Computed values

Cd2SeTe (space group R3m), -3% biaxial strain in the (0001) plane by Stillinger-Weber (force field) => strain-induced change in total energy 16.53 meV per atom, ⟨σ_∥⟩ (tension positive) -2.874 GPa
GeSiW (space group #12), -2.4% biaxial strain in the (010) plane by PBEsol => DOS within ~0.4 eV of E_F 0.170 states/eV per atom, strain-induced change in total energy 25.52 meV per atom, ⟨σ_∥⟩ (tension positive) -12.41 GPa
zincblende GeSi, +1.5% biaxial strain in the (001) plane by PBEsol => atomic volume 21.6 Å³/atom
KMgP (space group #129), -4.5% biaxial strain in the (110) plane by PBE => strain-induced change in total energy 25.59 meV per atom, ⟨σ_∥⟩ (tension positive) -3.982 GPa
MoS₆W (space group #123) by r²SCAN => DOS within ~0.2 eV of E_F 0.616 states/eV per atom
Ru5Ir (space group P-6m2), +1.6% uniaxial strain along [1-100] by LDA (remark: doubtful: the k-mesh, or the interpolation on it, may be too coarse) => DOS within ~0.2 eV of E_F 0.808 states/eV per atom
AlCo (space group #166) by EAM (force field) (remark: doubtful: it relaxed to a cell whose proportions differ from the given one's by over 8%) => atomic volume 13.7 Å³/atom
O₄TiZr (space group #65), on the lattice of HfZrO4 by PBEsol0 => calculated direct band gap 4.307 eV [experiment: unstrained O4TiZr (alloy, Pbcn): band gap = 3.65 eV (diffuse reflectance at room temperature)]
CoGeTi (space group #189) by PBE => a-axis lattice constant 6.172 Å, length of lattice vector c 3.757 Å, crystal density 7.211 g/cm³, mean NN distance 2.468 Å, shortest Co nearest-neighbour distance 2.389 Å, distance from cobalt to the furthest atom in its first coordination sphere 2.980 Å [experiment: a = 6.222, c = 3.728 Å (Fe2P type)]
Au (space group Fm-3m), at 2.5 GPa by EAM (force field) => atomic volume 17.6 Å³/atom [experiment: Au (Fm-3m) at ambient pressure: volume = 16.96 Å³/atom (diffraction)]
CCdSeZr (space group #156), -1% uniaxial strain along [0001] by HSE06 => calculated VBM–CBM gap 1.57 eV
Co₂CuRu₃ (space group #6), -2% uniaxial strain along [010] by PBE => distance from cobalt to the furthest atom in its first coordination sphere 2.740 Å, mean strain normal to the load axis 0.601 %